Within G0W0 with spin-orbit coupling, LiTlCl4 (I-4) is found to have a calculated band gap of 4.94 eV.
SrRuN (P4_2/mmc, #131) was studied in r2SCAN+rVV10, where its atomic volume equals 18.2 Å^3/atom.
zinc-blende Ge0.5Si0.5 was studied in r2SCAN, quasi-harmonic to first order, where its direction-averaged linear expansion coefficient α_L(300 K) computed with the r2SCAN functional equals 4.5 10⁻⁶/K, its r2SCAN average linear TEC in the range 300–1000 K equals 5.4 10⁻⁶/K and its Grüneisen γ (300 K, r²SCAN) equals 0.68.
Within DFT-r2SCAN, Si17N21 (C2/m) is found to have an ε_∞ (r2SCAN) of 4.27.
Within r2SCAN+rVV10, Ti4Ag9Ga3 (P4/mmm, #123) (remark: the magnetic order is undecided) is found to have a site magnetic moment (max.) of 0.81 μ_B, a saturation magnetisation μ_0M_s of 0.00 T, an abs((N_↑ − N_↓)/(N_↑ + N_↓)) at E_F of 0.0 % and a magnetic energy difference ΔE = E_other − E_FM (lowest-energy other order) of -1.4 meV per magnetic atom.
CdGeO3 ilmenite (R-3) (carriers: electrons) was studied in a model fitted to full electron-phonon transport (PBEsol, on bands fitted to HSE06's), where its peak directionally averaged thermoelectric power factor for electrons, predicted by a model fit to full matrix elements equals 4.2 μW/(cm K²).
Within DFT-r2SCAN, Li2Ge2O5 (Pmn21) is found to have a calculated band gap of 3.44 eV.
Within r2SCAN+D4, Li2C3O6(OH)2 (C2/m) is found to have a ΔE_f of -1.47 eV atom⁻¹.
Within DFT-HSE06, rutile TiO2 (P4_2/mnm, #136) is found to have a calculated direct gap E_g^dir of 3.39 eV. When it is measured, the smallest direct gap is 3.2 eV (rutile).
Within DFT-PBEsol, Lu2Rh2Pb (Cmmm, #65) is found to have a ΔE_f of -0.68 eV atom⁻¹.
Within DFT-r2SCAN, LiGeI3 (Cm) is found to have a magnetic moment per atom of 0.00 μB/atom.
Within G₀W₀@r2SCAN, cotunnite-type PbBr2 (Pnma, #62) (start: r²SCAN) is found to have a lowest direct QP gap from one-shot GW starting from r2SCAN of 4.80 eV and a smallest vertical gap minus band gap by single-shot GW on r2SCAN orbitals of 0.14 eV. When it is measured, the optical gap is 3.93 eV (8 K, two-photon excitation spectroscopy).
La2ZnO2Te2 (P-4m2) (temperature: 300, grain: 20) was studied in Boltzmann equation in r2SCAN, where its orientation-averaged phonon thermal conductivity at 300 K from r²SCAN Boltzmann transport calculations equals 4.98 W/m-K, its κ_lat along the lowest-conductivity axis (T = 300 K, BTE, r²SCAN) equals 2.66 W/m-K, its κ_ph anisotropy ratio (max/min, 300 K, r2SCAN-BTE) equals 2.31, its average phonon linewidth-to-frequency ratio at 300 K from the Boltzmann transport equation with r2SCAN equals 1.8 %, its Wigner coherence term as a fraction of the total lattice thermal conductivity at 300 K (r2SCAN, Boltzmann transport) equals 2 % and its r2SCAN lattice thermal conductivity at 300 K for a grain size of 20 nm equals 2.3 W/m-K.
Sc3CuN (Pm-3m) was studied in r2SCAN+rVV10, where its magnetic moment per atom equals 0.24 μB/atom.
Tl2TiF6 (P-3m1, #164) was studied in DFT-r2SCAN, where its magnetic moment per atom equals 0.00 μB/atom.
Within r2SCAN+rVV10, HfGeTe (P4/nmm) is found to have a ΔE_f of -0.77 eV atom⁻¹.